At the PBE+D3(BJ) level, ZrPCl (space group P3m1) (-1.6% biaxial strain in the (0001) plane) shows a volume of 22 Å³/atom.
At the DFT (PBEsol) level, BiTaO$_{4}$ (bismuth tantalum oxide) (space group #65) (started as P2/m) shows a volume of 14 Å³/atom. Experiment gives BiTaO4 (Pnna) a volume of 13.72 Å³/atom (diffraction).
According to r2SCAN meta-GGA, zincblende HgSe (-1.2% biaxial strain in the (111) plane) has a volume of 29 Å³/atom. Measurements on unstrained HgSe (F-43m) find a volume of 27.98 Å³/atom (diffraction).
According to r2SCAN+rVV10, the Bi-Zn compound Bi$_{2}$Zn (space group #139) has a volume of 27 Å³/atom.
At the DFT (PBEsol) level, YGaN$_{2}$ (yttrium gallium nitride) (space group #123) (at 3 GPa) shows a volume of 12 Å³/atom.
At the PBE+U level, Eu$_{5}$Ni$_{2}$B$_{6}$ (europium nickel boride) (space group #166) shows a volume of 17 Å³/atom.
According to AM05, Ir$_{2}$PtNiSi$_{4}$ (iridium platinum nickel silicide) (space group #6) (-1% biaxial strain in the (100) plane) has a volume of 14 Å³/atom.
At the DFT (PBEsol) level, ordered Cd$_{0.6}$Hg$_{0.4}$Se (space group #119) (-3.6% biaxial strain in the (110) plane) shows a volume of 28 Å³/atom.
According to GFN1-xTB (tight binding), GeSi14C (space group P3m1) (+1.6% uniaxial strain along [11-20]) (remark: doubtful: the cells may differ in a second way, such as a distortion that only some of them made, so their differences needn't come from the stated change) has a volume of 21 Å³/atom.
At the SevenNet-l3i5 (machine-learned potential) level, Cu$_{3}$CSe (space group #47) (+0.5% uniaxial strain along [100]) shows a volume of 14 Å³/atom.
According to GFN1-xTB (tight binding), B3N2P (space group Imm2) (-0.8% uniaxial strain along [100]) has a volume of 8 Å³/atom.
At the PET-OMat-S (machine-learned potential) level, Pt$_{6}$GeSi$_{2}$ (space group #189) shows a volume of 15 Å³/atom.
At the DFT (PBEsol) level, Pb$_{3}$HfNb$_{2}$O$_{9}$ (lead hafnium niobium oxide) (space group #65) shows a volume of 13 Å³/atom.
At the DFT (PBE) level, Nb$_{2}$O$_{2}$F$_{3}$ (space group #15) (+3% biaxial strain in the (001) plane) shows a volume of 14 Å³/atom. As measured, unstrained Nb2O2F3 (C2/c) has a volume of 12.79 Å³/atom (296 K, diffraction).
According to PET-OMat-S (machine-learned potential), Th2BiN2 (space group I4/mmm) (at 2 GPa) has a volume of 23 Å³/atom. In experiments on Th2BiN2 (I4/mmm) at ambient pressure, the volume is 22.62 Å³/atom (diffraction).
According to DFT-LDA, ordered HgS$_{0.5}$Se$_{0.5}$ (space group #156) has a volume of 27 Å³/atom.
At the PET-OMAD-S (machine-learned potential) level, Cu8SbAs3 (space group Amm2) (+1% biaxial strain in the (010) plane) shows a volume of 14 Å³/atom.
At the PET-MAD-S 1.6 (machine-learned potential) level, the Pt-In compound Pt$_{2}$In$_{3}$ (space group #164) shows a volume of 20 Å³/atom.
At the r2SCAN+D3(BJ)-ATM level, Ag$_{3}$Ca$_{3}$PAs$_{2}$ (space group #174) (-2.4% biaxial strain in the (0001) plane) shows a volume of 20 Å³/atom.
According to Stillinger-Weber (force field), ZnCd$_{4}$S$_{3}$Se$_{2}$ (space group #160) (+2.4% biaxial strain in the (0001) plane) has a volume of 26 Å³/atom.
At the DFT (PBE) level, KScCd$_{2}$F$_{8}$ (potassium scandium cadmium fluoride) (space group #8) shows a volume of 19 Å³/atom.
According to DFT-LDA, InB$_{3}$N$_{4}$ (space group #44) has a volume of 11 Å³/atom.
At the GFN1-xTB (tight binding) level, WC-type VC shows a volume of 9 Å³/atom. As measured, VC (Fm-3m) has a volume of 9.14 Å³/atom (diffraction).
According to PET-OMAD-S (machine-learned potential), Zn$_{2}$Cd$_{4}$S$_{5}$Te (space group #156) has a volume of 24 Å³/atom.